Computed values

TiNbGe2Si2 in C2
functional: DFT-PBEsol
electronic DOS in a window of about ±0.2 eV centered on the Fermi energy: 0.285 states/eV per atom

TaNb3As2P2 in Cm
functional: DFT-PBEsol
lowest zone-center optical phonon frequency (negative if imaginary): 130.0 cm-1

Pb7Se6Te in R-3m, neutral Pb-site vacancy (V_Pb) (site 1 of 4), 42-atom cell
functional: DFT-HSE06
computed largest gap near EF: 0.723 eV
computed HOMO-LUMO energy gap ΔEHL: 0.000 eV

Pt2PdIn4 in R-3m, (10-11) facet, 7.2 Å film
functional: DFT (LDA)
work function Φ: 4.4 eV

BaPdZnSb2 in Cmme, P substituting for Sb (4-fold site), 1 in 12
functional: DFT-HSE06
electronic DOS in a window of about ±0.4 eV centered on the Fermi energy: 0.228 states/eV per atom

Hf5NbIn2 in I4/mmm, (100) facet, 10.8 Å film
functional: DFT-r2SCAN
electronic DOS in a window of about ±0.2 eV centered on the Fermi energy: 0.937 states/eV per atom

RuSbP in Pmn2_1
functional: MGGAC
conduction-band effective mass: 0.69 m_e

Y2Rh4AlGe3 in P-4m2
functional: DFT-PBEsol
electronic DOS in a window of about ±0.4 eV centered on the Fermi energy: 0.579 states/eV per atom
polycrystalline shear modulus in the Voigt-Reuss-Hill approximation: 35.38 GPa
E_VRH: 98.53 GPa
elastic tensor component C11: 177.1 GPa
elastic tensor component C12: 142.9 GPa
elastic tensor component C13: 134.0 GPa

W2SeTe3 in Cm
functional: MVS
conduction-band effective mass: 0.55 m_e

SiP in P-3m1
functional: r2SCAN+D3(BJ)
computed largest gap near EF: 0.615 eV
computed HOMO-LUMO energy gap ΔEHL: 0.615 eV
experiment: SiP (Cmc21): band gap 1.71 eV

Sc4Cu3AgO8 in Imm2
functional: DFT-PBEsol
remark: doubtful
conduction-band effective mass: 1.02 m_e

BaZn5 in Cmcm, Ca dopant on a Ba site (Ca_Ba), 1 in 4
functional: DFT-r2SCAN
lattice parameter along the a axis: 10.62 Å
b: 8.320 Å
lattice parameter c: 5.231 Å
average nearest-neighbor distance at the 21-coordinate dopant site: 3.552 Å
relative change in volume per atom: -1.929 %

RuP in C2/m
functional: DFT-r2SCAN
elastic Debye temperature θD: 352.6 K

Sc4HfCu5 in P4/mmm, (110) surface, 9.0 Å film
functional: DFT-HSE06
remark: doubtful: it includes the strain energy of another functional's geometry
surface energy γ: 1.4 J m⁻²

MgPt5P in P4/mmm, Se dopant on a P site (Se_P), 1 in 4
functional: AM05
remark: doubtful: it includes the strain energy of another functional's geometry
energy of substitution: 2.1 eV

β-Al2TiO5 in Cmcm, Li substituting for Al, 1 in 12
functional: r2SCAN+rVV10
remark: doubtful: the moment doesn't fit the electron count, so bands are partly filled on this k-mesh
cell spin magnetic moment: 1.897 μ_B
largest on-site spin moment: 0.611 μ_B